{"formula": "Sm-Pd-In compound Sm₄Pd₁₀In₂₁", "sg": "C2/m, monoclinic", "xc": "r2SCAN meta-GGA", "cell volume per atom [Å³/atom]": 21, "experimental value": "volume 20.70 Å³/atom (diffraction)"}
{"formula": "La-Au-Ga compound LaAu₃Ga₂", "sg": "C2/m, monoclinic", "xc": "r2SCAN meta-GGA", "cell volume per atom [Å³/atom]": 20}
{"formula": "CsTlZnCl4", "sg": "P21/m", "xc": "r²SCAN+rVV10", "cell volume per atom [Å³/atom]": 30}
{"formula": "zirconium copper phosphide (Zr₃Cu₄P₂)", "sg": "P-62m, hexagonal", "xc": "r2SCAN meta-GGA", "cell volume per atom [Å³/atom]": 15}
{"formula": "Rb2PtTeS", "sg": "Imm2", "xc": "r²SCAN+rVV10", "cell volume per atom [Å³/atom]": 30}
{"formula": "strontium copper platinum oxide (Sr₂CuPtO₆)", "sg": "P2₁/c, monoclinic", "xc": "r²SCAN+U", "cell volume per atom [Å³/atom]": 12}
{"formula": "Pu3I3Cl5", "sg": "P-62m", "xc": "r²SCAN+U", "cell volume per atom [Å³/atom]": 38}
{"formula": "ScSe₂I₂", "sg": "P-1, triclinic", "xc": "r²SCAN+rVV10", "cell volume per atom [Å³/atom]": 34}
{"formula": "Hf-Zn-Ga compound HfZn₃Ga₃", "sg": "R-3m, rhombohedral", "xc": "r2SCAN meta-GGA", "cell volume per atom [Å³/atom]": 18}
{"formula": "Rb3PrTb2Te6", "sg": "C2/m", "xc": "r²SCAN+rVV10", "cell volume per atom [Å³/atom]": 38}
{"formula": "La₈C₈Cl₅", "sg": "P2₁/c, monoclinic", "xc": "r2SCAN meta-GGA", "cell volume per atom [Å³/atom]": 21}
{"formula": "Ca-Mg-In compound Ca₂MgIn", "sg": "Fm-3m, cubic", "xc": "r2SCAN meta-GGA", "cell volume per atom [Å³/atom]": 29}
{"formula": "chromium tantalum oxide (CrTaO₄)", "sg": "P2/c, monoclinic", "xc": "r²SCAN+U", "cell volume per atom [Å³/atom]": 11}
{"formula": "lanthanum cobalt nickel carbide (La₂CoNiC)", "sg": "P4/mmm, tetragonal", "xc": "r2SCAN meta-GGA", "cell volume per atom [Å³/atom]": 20}
{"formula": "Sr-Pd-Ga compound Sr₂Pd₅Ga₃", "sg": "Ibam, orthorhombic", "xc": "r2SCAN meta-GGA", "cell volume per atom [Å³/atom]": 20}
{"formula": "Ni-Ga compound Ni₂Ga", "sg": "P-3m1, trigonal", "xc": "r2SCAN meta-GGA", "cell volume per atom [Å³/atom]": 11}
{"formula": "Ca2MnO4", "sg": "I4/mmm", "xc": "r²SCAN+U", "cell volume per atom [Å³/atom]": 12}
{"formula": "C8H14NO7V", "sg": "P-1", "xc": "r²SCAN+rVV10", "cell volume per atom [Å³/atom]": 9}
{"formula": "Sr₁₀Mg₅W₂Mo₃O₃₀", "sg": "C2/m, monoclinic", "xc": "r2SCAN meta-GGA", "cell volume per atom [Å³/atom]": 12}
{"formula": "Hf6CoZn5", "sg": "Immm", "xc": "r2SCAN meta-GGA", "cell volume per atom [Å³/atom]": 17}
{"formula": "NiAs-type CuSn", "sg": "P6₃/mmc, hexagonal", "xc": "r2SCAN meta-GGA", "cell volume per atom [Å³/atom]": 19, "experimental value": "volume 19.33 Å³/atom (diffraction)"}
{"formula": "Sr-Pd-Al compound SrPdAl", "sg": "Pbcm, orthorhombic", "xc": "r2SCAN meta-GGA", "cell volume per atom [Å³/atom]": 23}
{"formula": "vanadium rhodium antimonide (VRhSb)", "sg": "F-43m, cubic", "xc": "r2SCAN meta-GGA", "cell volume per atom [Å³/atom]": 19}
{"formula": "CsCdCo2Cl8", "sg": "P-1", "xc": "r²SCAN+U+rVV10", "cell volume per atom [Å³/atom]": 26}
{"formula": "Zn4Ta2O9", "sg": "P-1", "xc": "r2SCAN meta-GGA", "cell volume per atom [Å³/atom]": 12}
{"formula": "MgRh₆SiP₃", "sg": "P-6m2, hexagonal", "xc": "r2SCAN meta-GGA", "cell volume per atom [Å³/atom]": 14}
{"formula": "YScZnIn", "sg": "F-43m", "xc": "r2SCAN meta-GGA", "cell volume per atom [Å³/atom]": 23}
{"formula": "Sn₅Sb₄Te", "sg": "Immm, orthorhombic", "xc": "r²SCAN+rVV10", "cell volume per atom [Å³/atom]": 29}
{"formula": "Mg-Zn-Ga compound Mg₅Zn₁₂Ga₂", "sg": "C2/m, monoclinic", "xc": "r2SCAN meta-GGA", "cell volume per atom [Å³/atom]": 17}
{"formula": "SrCeBr6", "sg": "C2/m", "xc": "r²SCAN+rVV10", "cell volume per atom [Å³/atom]": 36}
{"formula": "Ta-Au compound TaAu₅", "sg": "P4/mmm, tetragonal", "xc": "r2SCAN meta-GGA", "cell volume per atom [Å³/atom]": 17}
{"formula": "Yb(OH)₂Cl", "sg": "Pnma, orthorhombic", "xc": "r²SCAN+rVV10", "cell volume per atom [Å³/atom]": 11, "experimental value": "volume 11.65 Å³/atom (140 K, diffraction)"}